First-principles data

1. NiMn₃O₇ (R-3): PBE+U lattice parameter along the a axis 7.654 Å, lattice constant c 14.73 Å
2. LuNi₂F₈ (I-42m): PBE+U lattice parameter along the a axis 4.826 Å, lattice constant c 11.06 Å
3. PtNi₃Si₂ (P-3m1): GGA-PBE lattice parameter along the a axis 3.961 Å, lattice constant c 5.265 Å, theoretical density 9.922 g/cm3, average nearest-neighbor distance ⟨dNN⟩ 2.394 Å
4. Pb₂HfTiO₆ (Amm2): r²SCAN lattice parameter along the a axis 7.959 Å, b-axis lattice constant 5.757 Å, lattice constant c 5.892 Å, theoretical density 9.062 g/cm3, average nearest-neighbor distance ⟨dNN⟩ 2.023 Å
5. WTiC (Pna2₁), -0.75% biaxial strain parallel to (001): GGA-PBE lattice parameter along the a axis 5.218 Å, b-axis lattice constant 5.990 Å, lattice constant c 4.800 Å, theoretical density 10.79 g/cm3, average nearest-neighbor distance ⟨dNN⟩ 2.102 Å, shortest W nearest-neighbour distance 2.101 Å
6. zinc-blende GaP (F-43m): GGA-PBE lattice parameter along the a axis 5.504 Å, theoretical density 4.012 g/cm3, average nearest-neighbor distance ⟨dNN⟩ 2.383 Å [expt.: a = 5.451 Å (powder X-ray diffraction), density 4130 kg/m³ (cubic -43m)]
7. GeSi₅C₅Sn (Pm), -2% biaxial strain parallel to (001): GGA-PBEsol lattice parameter along the a axis 5.632 Å, b-axis lattice constant 3.079 Å, lattice constant c 8.357 Å, theoretical density 4.492 g/cm3, average nearest-neighbor distance ⟨dNN⟩ 1.944 Å, shortest Ge nearest-neighbour distance 2.220 Å
8. GdCuSn (P6₃mc): GGA-PBE lattice parameter along the a axis 4.574 Å, lattice constant c 7.395 Å, theoretical density 8.415 g/cm3, average nearest-neighbor distance ⟨dNN⟩ 2.801 Å [expt.: a = 4.534 Å (single crystal, single-crystal X-ray diffraction)]
9. Sn₂GeSiO₈ (Cmmm), -1% uniaxial deformation along [010]: GGA-PBEsol lattice parameter along the a axis 6.356 Å, b-axis lattice constant 6.426 Å, lattice constant c 6.038 Å, theoretical density 6.277 g/cm3, average nearest-neighbor distance ⟨dNN⟩ 1.862 Å, shortest Si nearest-neighbour distance 1.783 Å
10. WTiSi2 (Pmm2): r²SCAN lattice parameter along the a axis 3.067 Å, b-axis lattice constant 4.011 Å, lattice constant c 4.732 Å, theoretical density 8.210 g/cm3, average nearest-neighbor distance ⟨dNN⟩ 2.604 Å, shortest Ti nearest-neighbour distance 2.623 Å
11. SnSi₇ (Pm), +1% biaxial strain parallel to (001): GGA-PBEsol lattice parameter along the a axis 6.547 Å, b-axis lattice constant 3.955 Å, lattice constant c 6.765 Å, theoretical density 2.989 g/cm3, average nearest-neighbor distance ⟨dNN⟩ 2.384 Å, shortest Si nearest-neighbour distance 2.318 Å
12. AuAg2In2 (Aea2): r²SCAN lattice parameter along the a axis 7.485 Å, b-axis lattice constant 5.825 Å, lattice constant c 9.797 Å, theoretical density 9.988 g/cm3, average nearest-neighbor distance ⟨dNN⟩ 2.786 Å, shortest Ag nearest-neighbour distance 2.781 Å
13. scheelite-type AgTcO4 (I41/a), +1% uniaxial strain along [001]: r²SCAN lattice parameter along the a axis 5.270 Å, lattice constant c 11.71 Å, theoretical density 5.510 g/cm3, average nearest-neighbor distance ⟨dNN⟩ 1.857 Å, shortest Ag nearest-neighbour distance 2.516 Å, longest Ag–neighbour distance in the first coordination sphere 2.561 Å [expt.: unstrained AgTcO4 (scheelite, I41/a): a = 5.319, c = 11.875 Å (X-ray diffraction)]
14. CuSbS₂ (Pnma), -0.5% uniaxial deformation along [001]: GGA-PBEsol lattice parameter along the a axis 6.017 Å, b-axis lattice constant 3.773 Å, lattice constant c 14.07 Å, theoretical density 5.187 g/cm3, average nearest-neighbor distance ⟨dNN⟩ 2.321 Å, shortest Cu nearest-neighbour distance 2.257 Å [expt.: CuSbS2 (Pnma): a = 6.018, b = 3.796, c = 14.495 Å (diffraction, on the paper's own axes); unstrained CuSbS2 (orthorhombic, Pnma): density 4.98 g/cm³]
15. Hf4TiC5 (Immm), -1.6% biaxial strain in the (100) plane: r²SCAN lattice parameter along the a axis 3.266 Å, b-axis lattice constant 4.512 Å, lattice constant c 15.93 Å, theoretical density 11.63 g/cm3, average nearest-neighbor distance ⟨dNN⟩ 2.251 Å, shortest Hf nearest-neighbour distance 2.256 Å
16. Sn2GeSi (I212121): GGA-PBEsol lattice parameter along the a axis 6.037 Å, b-axis lattice constant 6.042 Å, lattice constant c 12.05 Å, theoretical density 5.111 g/cm3, average nearest-neighbor distance ⟨dNN⟩ 2.535 Å
17. MgHgSeTe (Pmm2): GGA-PBE lattice parameter along the a axis 4.520 Å, b-axis lattice constant 4.526 Å, lattice constant c 6.269 Å, theoretical density 5.586 g/cm3, average nearest-neighbor distance ⟨dNN⟩ 2.700 Å
18. HfNiSi2 (Pmma): GGA-PBE lattice parameter along the a axis 7.158 Å, b-axis lattice constant 3.565 Å, lattice constant c 4.779 Å, theoretical density 7.989 g/cm3, average nearest-neighbor distance ⟨dNN⟩ 2.451 Å, shortest Si nearest-neighbour distance 2.311 Å
19. Co₂In₂O₅ (P6₃/mmc): PBE+U lattice parameter along the a axis 3.497 Å, lattice constant c 22.75 Å
20. Al₂Ga₂PSb₃ (Amm2), external pressure of 1 GPa: GGA-PBEsol lattice parameter along the a axis 4.199 Å, b-axis lattice constant 8.402 Å, lattice constant c 11.87 Å, theoretical density 4.677 g/cm3, average nearest-neighbor distance ⟨dNN⟩ 2.509 Å, shortest P nearest-neighbour distance 2.415 Å
21. WMoSe4, sheet, +0.75% uniaxial strain along a shortest lattice vector: GGA-PBEsol lattice parameter along the a axis 3.293 Å, b-axis lattice constant 5.656 Å, average nearest-neighbor distance ⟨dNN⟩ 2.517 Å, vertical height h between the lowest and highest atoms 3.328 Å, shortest W nearest-neighbour distance 2.515 Å, longest W–neighbour distance in the first coordination sphere 2.525 Å
22. Fe₂CoPd₂Ni₃ (C2/m), -0.8% biaxial strain parallel to (010): GGA-PBEsol lattice parameter along the a axis 8.789 Å, b-axis lattice constant 5.166 Å, lattice constant c 5.031 Å, theoretical density 9.910 g/cm3, average nearest-neighbor distance ⟨dNN⟩ 2.516 Å, shortest Pd nearest-neighbour distance 2.516 Å
23. GeSc₂Se₂Te₂ (Imm2), -1.2% uniaxial deformation along [001]: GGA-PBE lattice parameter along the a axis 5.706 Å, b-axis lattice constant 5.796 Å, lattice constant c 11.22 Å, theoretical density 5.154 g/cm3, average nearest-neighbor distance ⟨dNN⟩ 2.720 Å, shortest Se nearest-neighbour distance 2.621 Å
24. CrRe7Ge14 (Cm): GGA-PBE lattice parameter along the a axis 24.18 Å, b-axis lattice constant 3.279 Å, lattice constant c 8.627 Å, angle β between the conventional lattice vectors a and c 93.00 degrees